* ThCoAl [P-62m, No. 189]: r2SCAN energy of formation -0.41 eV per atom
* α-GeTe [R3m]: vdW-DF3-opt2 energy of formation -0.11 eV per atom [observed: formation enthalpy = -7.8 kcal/mol, or -0.169 eV/atom (298 K)]
* MoRuB3 [P63mc]: r2SCAN energy of formation -0.28 eV per atom
* YCuAs2 [P4/nmm, No. 129]: r2SCAN energy of formation -0.93 eV per atom
* BaGaSbO [P63mc, No. 186]: r2SCAN energy of formation -1.67 eV per atom
* CaNiPN [P4/nmm]: r2SCAN energy of formation -1.10 eV per atom
* Nb3Co2Rh4B6 [P1, No. 1]: r2SCAN energy of formation -0.54 eV per atom
* K2Th2P3F [R-3m]: r2SCAN energy of formation -1.74 eV per atom
* TiSb [P6/mmm, No. 191]: r2SCAN energy of formation -0.52 eV per atom [observed: TiSb (P63/mmc): formation enthalpy = -126.6 kJ/mol, or -0.6561 eV/atom (powder, 298 K, high-temperature direct synthesis calorimetry)]
* MgCoSi [P4/nmm, No. 129]: r2SCAN energy of formation -0.32 eV per atom
* Sr2MgSi2 [P4/mbm, No. 127]: r2SCAN energy of formation -0.38 eV per atom
* Sr3In2P4 [Pnnm]: r2SCAN energy of formation -1.02 eV per atom